Computed values

[a Pourbaix diagram (r²SCAN, with tabulated energies of ions and oxides)] Co3NiSi8 [Pm-3m], pH: 0: driving force to decompose in water at pH 0 and 0.34 V = 3.73 eV per atom, share of its atoms other than O and H that dissolve or leave as gas at pH 0 and 0.34 V = 100 %, volume of the solids with oxygen that it turns into at pH 0 and 0.34 V, over its own = 0.0
[a Pourbaix diagram (r²SCAN, with tabulated energies of ions and oxides)] Ru5Rh [Cm], pH: 0: driving force to decompose in water at pH 0 and 0.34 V = 0.01 eV per atom, share of its atoms other than O and H that dissolve or leave as gas at pH 0 and 0.34 V = 0.00 %, volume of the solids with oxygen that it turns into at pH 0 and 0.34 V, over its own = 0.0